Computed values

HfW3N2 [P4mm], neutral W vacancy (site 3 of 3), 24-atom cell, from the pure elements; revTPSS (remark: doubtful: it includes the strain energy of another functional's geometry); energy of formation: 0.74 eV
La3ZnIn2 [P4/mmm], (110) facet, 8.0 Å film; HSE06; mean density of states in a window of roughly ±0.2 eV centred on E_F: 0.946 states/eV per atom
LaRhAl4Si2 [P4/mmm], In at the Al position, 1 in 16; SOGGA11; mean density of states in a window of roughly ±0.4 eV centred on E_F: 0.316 states/eV per atom
MgCdHg2Te4 [R3m], (11-20) facet, 4.6 Å film; HSE12; E_vac − E_CBM: 3.20 eV
Sc3Zr2N4 [R-3m], (10-11) facet, 5.5 Å film; PBEsol; workfunction: 3.51 eV
AuSn [P4/mmm], (110) facet, 9.7 Å film; r2SCAN; γ_surf: 0.39 J/m²
ZrRh3Ge2 [P63/mmc]; r2SCAN; mean density of states in a window of roughly ±0.4 eV centred on E_F: 0.324 states/eV per atom
Rb2TcCl6 [Fm-3m]; r2SCAN; lattice parameter along the a axis: 9.908 Å
BaGeP2 [I-42d]; PBEsol; cell volume per atom: 25.3 Å^3/atom
SrZrPt2 [P4/mmm], (110) surface, 4.8 Å film; PET-MAD-S 1.6 (machine-learned potential); γ_surf: 0.99 J/m²
WTi2IrO8 [Cmm2], F at the O position (site 2 of 4), 6.25% F; PBEsol+DMFT; largest screened d-shell local moment in the paramagnetic phase: 0.055 μB; maximum instantaneous local moment of a d shell: 1.212 μB
Ge2C [I-4m2]; MACE-MPA-0 (machine-learned potential); cell volume per atom: 15.0 Å^3/atom
Zn2CdS3 [Cmc21], (110) facet, 5.8 Å film; r2SCAN; calculated lowest direct bandgap: 2.787 eV
CuGePS [R3m], (11-20) surface, 7.5 Å film; HISS; valence band maximum below the vacuum level: 6.02 eV
AgGaSSe [I212121], Sb at the Se position, 25% Sb; HSE06; calculated largest gap near E_F: 0.898 eV; calculated HOMO-LUMO gap: 0.000 eV [lab value: AgGaSSe (alloy, I-42d): band gap 2.33 eV (nanostructure, UV-vis absorption edge extrapolation)]
Cd4ZnSeTe4 [R3m], (11-20) facet, 6.7 Å film; LDA (remark: doubtful: it includes the strain energy of another functional's geometry); γ_surf: 0.41 J/m²